{"formula": "Ti₅C₄N", "sg": "R3̄m, rhombohedral", "case": "P replacing N (P_N), site fraction 1/4", "xc": "r2SCAN", "cell parameter a [Å]": 3.080, "unit cell dimension c [Å]": 37.59, "average of the 6 shortest interatomic distances from the doping site [Å]": 2.312, "volume change per atom [%]": 2.912}
{"formula": "NiB", "sg": "Cmcm", "case": "Ge substituting for Ni, 1 in 12", "xc": "r2SCAN", "cell parameter a [Å]": 3.013, "length of lattice vector b [Å]": 7.293, "unit cell dimension c [Å]": 2.982, "average of the 7 shortest interatomic distances from the doping site [Å]": 2.231, "volume change per atom [%]": 3.729}
{"formula": "ScGeTaO₆", "sg": "P4₂nm, tetragonal", "case": "Ti replacing Sc (Ti_Sc), site fraction 1/4", "xc": "r2SCAN", "cell parameter a [Å]": 4.638, "unit cell dimension c [Å]": 9.096, "average of the 6 shortest interatomic distances from the doping site [Å]": 2.041, "volume change per atom [%]": -0.896}
{"formula": "Ba₅BiAs₂", "sg": "I4/mcm, tetragonal", "xc": "r2SCAN", "cell parameter a [Å]": 9.065, "unit cell dimension c [Å]": 15.67}
{"formula": "SnGeSi6", "sg": "Amm2", "xc": "r2SCAN", "cell parameter a [Å]": 3.960, "length of lattice vector b [Å]": 7.944, "unit cell dimension c [Å]": 11.23}
{"formula": "Co₄Ga₃Sn", "sg": "R3̄m, rhombohedral", "xc": "r2SCAN", "cell parameter a [Å]": 4.119, "unit cell dimension c [Å]": 20.46}
{"formula": "NiAl3", "sg": "Pmmm", "xc": "r2SCAN", "cell parameter a [Å]": 2.766, "length of lattice vector b [Å]": 3.601, "unit cell dimension c [Å]": 5.529}
{"formula": "In₂Ge₂O₇", "sg": "Fd3̄m, cubic", "case": "Te replacing O (Te_O) (2-fold site), site fraction 1/28", "xc": "r2SCAN", "cell parameter a [Å]": 9.954, "average of the 2 shortest interatomic distances from the doping site [Å]": 2.436, "volume change per atom [%]": 6.601}
{"formula": "ZrTaN3", "sg": "Pnma", "case": "Ge substituting for Ta, 1 in 8", "xc": "r2SCAN", "cell parameter a [Å]": 5.775, "length of lattice vector b [Å]": 3.091, "unit cell dimension c [Å]": 11.98, "average of the 7 shortest interatomic distances from the doping site [Å]": 2.200, "volume change per atom [%]": -0.277}
{"formula": "LaPtNi₂", "sg": "C2/m, monoclinic", "xc": "r2SCAN", "cell parameter a [Å]": 8.970, "length of lattice vector b [Å]": 5.179, "unit cell dimension c [Å]": 9.078}
{"formula": "Cu₃AsSe₄", "sg": "I4̄2m, tetragonal", "case": "Mo replacing As (Mo_As), site fraction 1/4", "xc": "r2SCAN", "cell parameter a [Å]": 5.574, "unit cell dimension c [Å]": 11.03, "average of the 4 shortest interatomic distances from the doping site [Å]": 2.378, "volume change per atom [%]": -0.003}
{"formula": "BaAu₂GaSi", "sg": "Cmme, orthorhombic", "xc": "r2SCAN", "cell parameter a [Å]": 6.464, "length of lattice vector b [Å]": 6.470, "unit cell dimension c [Å]": 10.49}
{"formula": "β1-Cu₃Al", "sg": "Fm3̄m, cubic", "experiment": "a = 5.84 Å (DO_3)", "xc": "r2SCAN", "cell parameter a [Å]": 5.782}
{"formula": "Hf₃VS₈", "sg": "P2/m, monoclinic", "xc": "r2SCAN+D3(BJ)", "cell parameter a [Å]": 6.153, "length of lattice vector b [Å]": 3.556, "unit cell dimension c [Å]": 11.62}
{"formula": "In₆AlP₅Sb₂", "sg": "R3m, rhombohedral", "case": "S replacing P (S_P) (site 2 of 5), 5% S doping", "xc": "r2SCAN", "cell parameter a [Å]": 4.276, "unit cell dimension c [Å]": 73.28, "volume change per atom [%]": 0.548}
{"formula": "Be₃ZnO₄", "sg": "I4̄2m, tetragonal", "case": "Al replacing Zn (Al_Zn), site fraction 1/4", "xc": "r2SCAN", "cell parameter a [Å]": 4.033, "unit cell dimension c [Å]": 7.895, "average of the 4 shortest interatomic distances from the doping site [Å]": 1.791, "volume change per atom [%]": 1.299}
{"formula": "Cs₂PdI₂Cl₄", "sg": "I4/mmm, tetragonal", "experiment": "a = 8.146, c = 8.991 Å (diffraction)", "xc": "r2SCAN", "cell parameter a [Å]": 8.223, "unit cell dimension c [Å]": 8.920}
{"formula": "ordered Mg₀.₂Cd₀.₄Zn₀.₄O", "sg": "I4̄m2, tetragonal", "case": "Al replacing Zn (Al_Zn), site fraction 1/10", "xc": "r2SCAN", "cell parameter a [Å]": 3.325, "unit cell dimension c [Å]": 24.21, "average of the 4 shortest interatomic distances from the doping site [Å]": 1.792, "volume change per atom [%]": -0.364}
{"formula": "In₂Al₅P₄Sb₃", "sg": "Cm, monoclinic", "case": "Sn replacing In (Sn_In) (next to 4 P), 16.7% Sn doping", "xc": "r2SCAN", "cell parameter a [Å]": 13.88, "length of lattice vector b [Å]": 4.156, "unit cell dimension c [Å]": 12.47, "average of the 4 shortest interatomic distances from the doping site [Å]": 2.677, "volume change per atom [%]": 0.524}
{"formula": "SrRuO3", "sg": "I4/mcm", "case": "Zr substituting for Ru, 1 in 8", "xc": "r2SCAN", "cell parameter a [Å]": 5.559, "unit cell dimension c [Å]": 7.992, "average of the 6 shortest interatomic distances from the doping site [Å]": 2.048, "volume change per atom [%]": 1.805}
{"formula": "ordered In₀.₇₅Ga₀.₂₅As₀.₇₅P₀.₂₅", "sg": "P4/mmm, tetragonal", "xc": "r2SCAN", "cell parameter a [Å]": 3.938, "unit cell dimension c [Å]": 11.09, "crystallographic density Dx [g cm⁻³]": 6.466, "average nearest-neighbour interatomic distance [Å]": 2.714, "mean nearest-neighbour (NN) distance of gallium for a coordination number of 6 [Å]": 2.740}
{"formula": "ordered Hf₀.₅Ti₀.₅WO₄", "sg": "Imm2, orthorhombic", "case": "N replacing O (N_O) (site 1 of 4), 3.12% N doping", "xc": "r2SCAN", "cell parameter a [Å]": 6.749, "length of lattice vector b [Å]": 6.771, "unit cell dimension c [Å]": 5.981, "average of the 3 shortest interatomic distances from the doping site [Å]": 2.012, "volume change per atom [%]": 0.089}
{"formula": "ordered Sn₀.₅Ge₀.₅Se₀.₂₅S₀.₂₅Te₀.₅", "sg": "Pm, monoclinic", "xc": "r2SCAN+rVV10", "cell parameter a [Å]": 4.714, "length of lattice vector b [Å]": 4.066, "unit cell dimension c [Å]": 11.33, "crystallographic density Dx [g cm⁻³]": 5.725, "average nearest-neighbour interatomic distance [Å]": 2.672, "⟨dNN⟩ for S [Å]": 2.524}
{"formula": "TiPtS4", "sg": "P-3m1", "case": "Cl substituting for S (next to 3 Ti), 1 in 16", "xc": "r2SCAN+D3(BJ)", "cell parameter a [Å]": 3.480, "unit cell dimension c [Å]": 11.03, "average of the 3 shortest interatomic distances from the doping site [Å]": 2.553, "volume change per atom [%]": 0.810}